Task: estimate the HSE result for TaCoGa₂ intermetallic (Cmcm).
Answer: elastic Debye temperature 356.2 K

Q: What does GAM give for Ni₃Pt₂Ag intermetallic (Cm) (on the lattice of Ru3Pt2Ag)?
A: The magnetic moment is 0.47 μB/atom.

Task: estimate the GGA-PBEsol result for TiCo₂Al intermetallic (P4/mmm).
Answer: bulk modulus 196 GPa

Task: estimate the MACE-MPA-0 (machine-learned potential) result for chromium molybdenum nitride (CrMoN₂) (P4/mmm) (remark: without LO-TO splitting).
Answer: highest zone-center phonon 348 cm-1

Q: What does rev-vdW-DF2 give for zirconium tin sulfide (ZrSnS₄) (C2/m)?
A: The volume is 22.9 Å³/atom.

Task: estimate the HSE result for Lu₃As₂Se (P3̄m1) (on the lattice of Sc3As2Se).
Answer: density of states within about 0.2 eV of the Fermi level 0.184 states/eV per atom

Q: What does GGA-PBEsol give for NaSbV₄O₁₂ (P1̄) (+3% biaxial strain in the (001) plane, other dimensions held)?
A: The energy relative to the unstrained cell is 5.013 meV/atom and the mean in-plane stress, positive in tension is 2.077 GPa.

Q: What does DD-RSH-CAM give for C₂N₂Se₃ (Pnma)?
A: The theoretical smallest direct gap is 4.025 eV.

Task: estimate the DFT-LDA result for IrPt₂Cu₃ intermetallic (Pmmm).
Answer: density of states within about 0.2 eV of the Fermi level 0.747 states/eV per atom

Task: estimate the HSE result for SrCu2CdSb2 (P-3m1).
Answer: volume 23.0 Å³/atom

Q: What does GGA-PBEsol give for MnFeCo₄Ga₂ intermetallic (R3m)?
A: The magnetic moment is 1.13 μB/atom.

Task: estimate the GGA-PBEsol result for MnCo2Ni (P4/mmm).
Answer: elastic constant C12 181.1 GPa, elastic constant C13 187.0 GPa, elastic constant C33 328.0 GPa, elastic constant C44 191.3 GPa, largest spin moment on one atom 2.109 μB and Poisson's ratio (Hill average) 0.263

Task: estimate the PBEsol+DMFT result for scandium titanium nitride (ScTiN₂) (P4/mmm).
Answer: largest lasting moment of a d shell in the paramagnet 0.091 μB, largest instantaneous moment of a d shell 1.400 μB and mass enhancement of the quasiparticles 1.162

Task: estimate the SevenNet-0 (machine-learned potential) result for scandium aluminum gallium oxide (Sc₆AlGaO) (P4/nmm).
Answer: formation energy -1.01 eV/atom

Q: What does HSE give for GaAl₆Sb₄As₃ (R3m) (+3% biaxial strain in the (0001) plane)?
A: The strain normal to the (0001) plane is -1.240 %.

Task: estimate the DFT-LDA result for Kr (Fm3̄m).
Answer: electron effective mass 0.40 m_e
When Kr (solid, Fm-3m) is measured, the electron mass is 0.5 m_e (from Wannier series of methyl iodide impurity, impurity absorption spectra).

Q: What does GGA-PBEsol give for ordered EuS₀.₅Te₀.₅ (P4/mmm) (+2% uniaxial strain along [100])?
A: The lattice constant c is 6.093 Å, the density is 6.760 g/cm³, the mean distance to the nearest neighbour is 3.047 Å, the shortest distance from Eu to its first shell of neighbours is 3.047 Å, the longest distance from Eu to its first shell of neighbours is 3.058 Å and the mean transverse strain is -0.560 %.

Q: What does r2SCAN+D3(BJ) give for C₂N₂O₆S₂ (C2/c) (at 1.5 GPa) (remark: doubtful)?
A: The hole mass (harmonic mean over directions) is 7.200 m_e.

Q: What does AK13 give for α-Ga2O3 (R-3c) (-2.4% biaxial strain in the (10-10) plane)?
A: The theoretical smallest direct gap is 4.220 eV.
As measured, unstrained Ga2O3 (α (corundum), R-3c) has a smallest direct gap of 5.3 eV.

Q: What does PET-OMAD-S (machine-learned potential) give for niobium palladium silicide (NbPdSi) (Pnma) (+2% biaxial strain in the (001) plane)?
A: The energy relative to the unstrained cell is 10.96 meV/atom and the mean in-plane stress, positive in tension is 5.783 GPa.

Q: What does DFT-LDA give for Cd7ZnSeTe7 (R3m) (remark: doubtful: the gap is so narrow that the bands may be inverted)?
A: The hole mass (harmonic mean over directions) is 0.114 m_e.

Q: What does HSE give for titanium germanide (TiGe) (Cmmm)?
A: The volume is 15.9 Å³/atom.

Task: estimate the PET-MAD-S 1.6+D3(BJ) (machine-learned potential) result for CClN (R3m).
Answer: volume 19.7 Å³/atom
When CClN (Pmmn) is measured, the volume is 21.63 Å³/atom (diffraction).

Task: estimate the HSE result for LiBrI6 (R-3m).
Answer: electron effective mass 0.19 m_e

Q: What does SevenNet-0 (machine-learned potential) give for iron antimonide (Fe₂Sb₃) (R3̄c) (-1.5% biaxial strain in the (0001) plane) (remark: doubtful: it relaxed to a cell whose proportions differ from the given one's by over 8%)?
A: The volume is 19.7 Å³/atom.

Task: estimate the CHGNet 0.3.0 (machine-learned potential) result for PbGe2SSe2 (Imm2) (at 2 GPa).
Answer: volume 23.9 Å³/atom

Task: estimate the GGA-PBEsol result for tin phosphide (SnP₂) (Pa3̄) (remark: without LO-TO splitting).
Answer: highest zone-center phonon 465 cm-1

Task: estimate the PBEsol+SOC result for SrNiHgGa₂ intermetallic (P4/mmm).
Answer: density of states within about 0.2 eV of the Fermi level 0.553 states/eV per atom

Q: What does MACE-MPA-0 (machine-learned potential) give for Ru₃Co₃Ni intermetallic (I4mm)?
A: The bulk modulus is 231 GPa.

Task: estimate the revTPSS result for CuAl₂PTe₂ (I4̄m2) (remark: doubtful: it includes the strain energy of another functional's geometry).
Answer: formation energy -0.32 eV/atom

Task: estimate the DFT-LDA result for IrNiCu₂Ag₃ intermetallic (Cm).
Answer: theoretical band gap 0.00 eV

Task: estimate the HISS result for Cd₂SeO (P4̄m2).
Answer: theoretical band gap 1.34 eV